Simulation summary

tetragonal HgMg4SeTe4 (space group I-4, no. 82)
functional: DFT-r2SCAN
atomic volume: 32.4 Å3/atom

Ta2CuAl3 (space group R-3m)
functional: MACE-MPA-0 (machine-learned potential)
polycrystalline shear modulus in the Voigt-Reuss-Hill approximation: 101.8 GPa
Young's modulus (Voigt–Reuss–Hill average): 256.9 GPa
elastic tensor component C11: 319.3 GPa
elastic tensor component C12: 113.2 GPa
elastic tensor component C13: 105.0 GPa
elastic tensor component C33: 329.7 GPa

Ti3CuAl2 (space group P4/mmm)
functional: PBEsol+DMFT
largest persistent d-electron local moment in the paramagnet: 0.284 μ_B
maximum instantaneous local moment of a d shell: 1.686 μ_B
effective mass enhancement: 1.280

rhombohedral PtTe (space group R-3m, no. 166), biaxially strained by +0.8% in the (0001) plane
functional: r²SCAN+D3(BJ)
atomic volume: 22.9 Å3/atom
experimental value: unstrained PtTe (R-3m): volume 22.65 Å³/atom (diffraction)

tetragonal GaIr2SiSr2 (space group P4mm, no. 99)
functional: PET-MAD-S 1.6 (machine-learned potential)
atomic volume: 23.4 Å3/atom

tetragonal AuBa2Mg (space group P4/mmm, no. 123)
functional: PET-MAD-S 1.6 (machine-learned potential)
atomic volume: 35.7 Å3/atom

trigonal ClO6PtRb (space group P312, no. 149)
functional: CAM-B3LYP
calculated band-gap energy: 6.65 eV

rhombohedral Al7As2Sb5 (space group R3m, no. 160)
functional: DFT-PBEsol
elastic tensor component C13: 31.38 GPa
elastic tensor component C33: 112.3 GPa
elastic tensor component C44: 27.33 GPa
ν_H: 0.271
Vickers hardness H_V from an empirical formula: 4.673 GPa
longitudinal wave speed c_L in a polycrystal: 4.896 km s⁻¹